{"formula": "F4O2Rb2Te", "sg": "#87", "xc": "HSE06", "calculated largest eigenvalue gap in the neighborhood of the Fermi level [eV]": 5.415, "calculated electronic gap between occupied and empty levels [eV]": 5.415}
{"formula": "argutite (GeO2)", "case": "substitutional Sn on the Ge site (Sn_Ge), 1 in 8", "xc": "DD-r2SCANH", "calculated largest eigenvalue gap in the neighborhood of the Fermi level [eV]": 4.846, "calculated electronic gap between occupied and empty levels [eV]": 4.846, "experimental value": "undoped GeO2 (rutile, P42/mnm): band gap = 4.68 eV (10 K, optical absorption)"}
{"formula": "LiNbO3-type O3TiZn", "case": "substitutional Mn on the Zn site (Mn_Zn), 25% Mn", "xc": "PBEsol+U", "calculated largest eigenvalue gap in the neighborhood of the Fermi level [eV]": 2.193, "calculated electronic gap between occupied and empty levels [eV]": 2.193, "experimental value": "undoped O3TiZn (R-3): band gap = 3.1 eV"}
{"formula": "I2Zr", "case": "substitutional Cl on the I site (Cl_I) (site 1 of 2) in a sheet, 1 in 24", "xc": "r2SCAN", "calculated largest eigenvalue gap in the neighborhood of the Fermi level [eV]": 0.501, "calculated electronic gap between occupied and empty levels [eV]": 0.501}
{"formula": "CdSe3Zn2", "sg": "#119", "case": "neutral Cd self-interstitial (Cd_i), 30-atom cell", "xc": "r2SCAN", "calculated largest eigenvalue gap in the neighborhood of the Fermi level [eV]": 0.819, "calculated electronic gap between occupied and empty levels [eV]": 0.797}
{"formula": "chalcopyrite CdSiAs2", "sg": "I-42d", "case": "Tl substituting for Cd, 25% Tl", "xc": "HSE06", "calculated largest eigenvalue gap in the neighborhood of the Fermi level [eV]": 0.322, "calculated electronic gap between occupied and empty levels [eV]": 0.000, "experimental value": "undoped CdSiAs2 (I-42d): band gap = 1.6 eV"}
{"formula": "alpha-BaHfO8P2", "case": "substitutional Ge on the P site (Ge_P), 1 in 6", "xc": "HSE06", "calculated largest eigenvalue gap in the neighborhood of the Fermi level [eV]": 4.332, "calculated electronic gap between occupied and empty levels [eV]": 2.439, "total magnetic moment per cell [μB]": 1, "maximum atom-resolved spin moment [μB]": 0.803}
{"formula": "AlN6Sc3Y2", "sg": "#5", "case": "substitutional Ga on the Sc site (Ga_Sc) (site 2 of 3), 1 in 9", "xc": "r2SCAN0", "calculated largest eigenvalue gap in the neighborhood of the Fermi level [eV]": 2.576, "calculated electronic gap between occupied and empty levels [eV]": 2.576}
{"formula": "CaRuO4", "sg": "I41", "case": "neutral Cu interstitial, 24-atom cell", "xc": "revM06", "calculated largest eigenvalue gap in the neighborhood of the Fermi level [eV]": 3.219, "calculated electronic gap between occupied and empty levels [eV]": 3.219, "total magnetic moment per cell [μB]": 1, "maximum atom-resolved spin moment [μB]": 1.345}
{"formula": "Hf4S8Te2Zr", "case": "substitutional Cl on the S site (Cl_S) (site 2 of 4) in a sheet, 1 in 24", "xc": "HSE06", "calculated largest eigenvalue gap in the neighborhood of the Fermi level [eV]": 0.642, "calculated electronic gap between occupied and empty levels [eV]": 0.000}
{"formula": "Ca3AsP2", "sg": "P-62m", "case": "Si substituting for As, 1 in 6", "xc": "r2SCAN", "calculated largest eigenvalue gap in the neighborhood of the Fermi level [eV]": 0.244, "calculated electronic gap between occupied and empty levels [eV]": 0.000}
{"formula": "B4Fe3LaO12", "sg": "#155", "xc": "r2SCAN+rVV10", "remark": "not the ground state", "calculated largest eigenvalue gap in the neighborhood of the Fermi level [eV]": 1.604, "calculated electronic gap between occupied and empty levels [eV]": 1.604}
{"formula": "c-N4Zr3", "sg": "#220", "case": "substitutional Mg on the Zr site (Mg_Zr), 1 in 12", "xc": "HSE06", "calculated largest eigenvalue gap in the neighborhood of the Fermi level [eV]": 1.761, "calculated electronic gap between occupied and empty levels [eV]": 0.000, "experimental value": "undoped N4Zr3 (cubic (c-N4Zr3), I-43d): band gap = 1.6 eV"}
{"formula": "Ca4IrO6", "sg": "#167", "case": "substitutional Sb on the Ca site (Sb_Ca) (8-fold site), 1 in 16", "xc": "HSE06", "calculated largest eigenvalue gap in the neighborhood of the Fermi level [eV]": 2.264, "calculated electronic gap between occupied and empty levels [eV]": 0.189, "total magnetic moment per cell [μB]": 3, "maximum atom-resolved spin moment [μB]": 0.545}
{"formula": "Mg4S7SeZn4", "sg": "#6", "case": "neutral missing Zn atom (V_Zn) (site 3 of 4), 32-atom cell", "xc": "CAM-B3LYP", "remark": "doubtful", "calculated largest eigenvalue gap in the neighborhood of the Fermi level [eV]": 3.176}
{"formula": "AsGa2In2P3", "sg": "#6", "xc": "HISS", "calculated largest eigenvalue gap in the neighborhood of the Fermi level [eV]": 1.742, "calculated electronic gap between occupied and empty levels [eV]": 1.742}
{"formula": "S7Se3Sn4Zr", "sg": "#156", "case": "neutral Se-on-Sn antisite defect (Se_Sn) (site 1 of 4), 45-atom cell", "xc": "HSE06+D3(BJ)", "calculated largest eigenvalue gap in the neighborhood of the Fermi level [eV]": 1.269, "calculated electronic gap between occupied and empty levels [eV]": 1.269}
{"formula": "GaInN4Sc2", "sg": "#47", "case": "neutral missing Sc atom (V_Sc), 32-atom cell", "xc": "RS-DDH", "remark": "doubtful: the run may have ended in a false, metastable or unconverged electronic or spin state", "calculated largest eigenvalue gap in the neighborhood of the Fermi level [eV]": 0.826, "calculated electronic gap between occupied and empty levels [eV]": 0.000, "total magnetic moment per cell [μB]": 0.500, "maximum atom-resolved spin moment [μB]": 0.154}
{"formula": "beta-O7Si2Y2", "xc": "DSH", "calculated largest eigenvalue gap in the neighborhood of the Fermi level [eV]": 8.547, "calculated electronic gap between occupied and empty levels [eV]": 8.547}
{"formula": "Al6As5Sb", "sg": "#6", "case": "neutral Sb-on-As antisite defect (Sb_As) (site 5 of 5), 24-atom cell", "xc": "HSE06", "calculated largest eigenvalue gap in the neighborhood of the Fermi level [eV]": 1.443, "calculated electronic gap between occupied and empty levels [eV]": 1.443}
{"formula": "LaOPZn", "sg": "#166", "xc": "RS-DDH", "calculated largest eigenvalue gap in the neighborhood of the Fermi level [eV]": 2.002, "calculated electronic gap between occupied and empty levels [eV]": 2.002, "experimental value": "LaOPZn (phase not stated): optical gap = 1.7 eV (direct allowed; weak absorption tail below 3 eV, assigned with bulk data and calculations, optical absorption)"}
{"formula": "AlGa5P5Sb", "sg": "#25", "xc": "HSE06", "calculated largest eigenvalue gap in the neighborhood of the Fermi level [eV]": 1.489, "calculated electronic gap between occupied and empty levels [eV]": 1.489}
{"formula": "MgCdS2", "sg": "P3m1", "xc": "DD-r2SCANH", "calculated largest eigenvalue gap in the neighborhood of the Fermi level [eV]": 3.707, "calculated electronic gap between occupied and empty levels [eV]": 3.707}
{"formula": "LaN3Zn3", "sg": "#194", "xc": "DD-RSH-CAM", "calculated largest eigenvalue gap in the neighborhood of the Fermi level [eV]": 1.962, "calculated electronic gap between occupied and empty levels [eV]": 1.962}